First-principles data

1. Cd3ZnS2Se2 (Cm), (010) surface, 6.2 Å film: DFT-PBEsol calculated E_g (direct) 1.979 eV
2. Cd3S2Se(11-20) surface (P3m1), 8.5 Å thick layer: DFT-HSE06 calculated E_g (direct) 2.493 eV
3. C2Si(11-20) surface (P3m1), 5.9 Å thick layer: r2SCAN+rVV10 calculated E_g (direct) 0.707 eV
4. monoclinic hafnium dioxide(010) surface, 7.7 Å thick layer: HSE06@PBE calculated E_g (direct) 3.406 eV [measured: bulk HfO2 (monoclinic, P21/c): smallest direct gap 5.61 eV (powder, 300 K, diffuse reflectance)]
5. MoSSe (P-3m1), sheet, 3 layers: r2SCAN+rVV10 calculated E_g (direct) 1.723 eV
6. zinc-blende InP (F-43m), (110) surface, 6.3 Å film: DFT-PBEsol calculated E_g (direct) 1.060 eV [measured: bulk InP (cubic (-43m), F-43m): band gap 1.35 eV]
7. CdZnSSe(11-20) surface (R3m), 12.0 Å thick layer: PBE+D3(BJ) calculated E_g (direct) 1.533 eV [measured: Cd0.5Zn0.5S0.5Se0.5 (wurtzite, P63mc): band gap 2.45 eV (film, 300 K, optical transmission)]
8. YAl3N4 (C2/m), (100) surface, 19.8 Å film: DFT-PBE calculated E_g (direct) 1.215 eV
9. WSTe (P-3m1), sheet, 3 layers: DFT-r2SCAN calculated E_g (direct) 1.695 eV
10. GeSi3 (P3m1): DFT (LDA) calculated E_g (direct) 0.640 eV
11. HfZrS4 (P2/m), freestanding sheet, 2-layer: DFT-PBE calculated E_g (direct) 1.070 eV
12. galena (lead sulphide), (001) face, 15.0 Å thick layer: HSEsol calculated E_g (direct) 1.271 eV [measured: bulk PbS (rocksalt, Fm-3m): smallest direct gap 0.41 eV (300 K)]